First-principles data

## InSbSeTe2 (Imm2), biaxial ε∥ = +2.4%, (001) plane
GGA-PBEsol results
average DOS within approximately ±0.2 eV of the Fermi level: 0.488 states/eV per atom
E(ε) − E(0): 8.446 meV atom⁻¹
average in-plane stress (tensile positive): 1.831 GPa

## ordered Mg0.25Zn0.75O (P3m1), biaxial ε∥ = -2.4%, (0001) plane
rigid-ion Morse (force field) results
E(ε) − E(0): 8.105 meV atom⁻¹
average in-plane stress (tensile positive): -4.790 GPa

## Sc2MoN2O2 (P-6m2), keeping the Y2MoN2O2 lattice
GGA-PBEsol results
mean nearest-neighbor separation: 2.167 Å
average distance from the Sc site to its 6 nearest neighbors: 2.337 Å

## ordered ZrSe0.5S0.5 (Imm2), keeping the Ti2SeS lattice
r²SCAN results
mean nearest-neighbor separation: 2.532 Å
average distance from the Zr site to its 6 nearest neighbors: 2.543 Å

## InGaZnO4 (R3m), under uniaxial strain of +1% in the [11-20] direction
MACE-MPA-0 (machine-learned potential) results
E(ε) − E(0): 0.527 meV atom⁻¹
uniaxial tensile stress (negative in compression): 1.383 GPa

## RbCuTe (P4/nmm)
GGA-PBEsol results
calculated band-gap energy: 0.48 eV

## zinc blende GaAs (F-43m), biaxial ε∥ = +1%, (110) plane
GFN1-xTB (tight binding) results
remark: without LO-TO splitting
highest optical phonon frequency at Γ: 211 cm⁻¹
experiment: unstrained GaAs (F-43m): highest zone-centre phonon = 268.2 cm⁻¹ (far-infrared ellipsometry)

## ScSb3Se2Te4, sheet, +1.2% uniaxial strain in its plane, at right angles to a shortest lattice vector
GGA-PBE results
a-axis length: 4.154 Å
b: 7.442 Å
mean nearest-neighbor separation: 2.841 Å
z_max − z_min of the atomic positions: 7.045 Å
shortest Te–neighbor distance in the first coordination shell: 2.860 Å
maximum distance from Te to its first-shell neighbors: 3.165 Å

## Cs2AuCuO2 (C2/m)
SevenNet-0 (machine-learned potential) results
B0: 16 GPa

## W2SeO9 (Cmmm)
PET-OMAD-S (machine-learned potential) results
frequency of the lowest Γ-point optical mode (negative values denote imaginary frequencies): -289.5 cm⁻¹

## ordered CoNiSi0.5Ge1.5 (Pm), keeping the Pd2Ni2SiGe3 lattice
r²SCAN results
calculated band-gap energy: 0.00 eV

## TaWMo2Se8 (Cm)
PBE+D3(BJ) results
remark: doubtful
average DOS within approximately ±0.4 eV of the Fermi level: 0.273 states/eV per atom

## Nb2Se2STe, sheet, +2% uniaxial strain in its plane, at right angles to a shortest lattice vector, other dimensions held
GGA-PBE results
average DOS within approximately ±0.2 eV of the Fermi level: 0.839 states/eV per atom
E(ε) − E(0): 3.758 meV atom⁻¹
uniaxial stress (tension positive): 1.690 N/m

## simple cubic BaBiO3, relaxed from Pm-3m
MACE-MPA-0 (machine-learned potential) results
cell volume per atom: 17.3 Å³/atom
experiment: BaBiO3 (C2/m): volume = 16.51 Å³/atom (diffraction)

## ordered W0.5Mo0.5O3 (Fm-3m)
PET-OMat-S (machine-learned potential) results
B0: 205 GPa

## hexagonal MoP
GGA-PBE results
ΔEf: -0.68 eV atom⁻¹

## ordered AlP0.5As0.5 (P-4m2), +3% shear deformation between [001] and [110]
GGA-PBE results
frequency of the lowest Γ-point optical mode (negative values denote imaginary frequencies): 87.22 cm⁻¹
mean high-frequency relative permittivity: 8.851

## YScGa2N4 (Cm), under 9 GPa pressure
HSE results
calculated minimum direct band gap: 2.595 eV

## LaYTa2O8 (P2)
SevenNet-l3i5 (machine-learned potential) results
remark: without LO-TO splitting
highest optical phonon frequency at Γ: 775 cm⁻¹

## Mg3Al2O6 (R3m), +0.8% biaxial strain in the (0001) plane
GGA-PBEsol results
remark: doubtful
hole eff. mass (directional harmonic avg.): 2.441 m_e

## TaW4Mo3 (Cmmm)
PW91 results
calculated band-gap energy: 0.00 eV

## BiSbSeTe2, free-standing 2D crystal, uniaxial ΔL/L0 = +3% along the in-plane direction orthogonal to a shortest lattice vector
PW91 results
calculated minimum direct band gap: 0.865 eV

## GeZnSSe (P-6m2)
rev-vdW-DF2 results
remark: doubtful: the gap is so narrow that the bands may be crossed or inverted
calculated band-gap energy: 0.03 eV

## Mg3PAs (Cmme), under uniaxial strain of +2.4% in the [001] direction
PET-OMAD-S+D3(BJ) (machine-learned potential) results
E(ε) − E(0): 3.545 meV atom⁻¹
uniaxial tensile stress (negative in compression): 2.206 GPa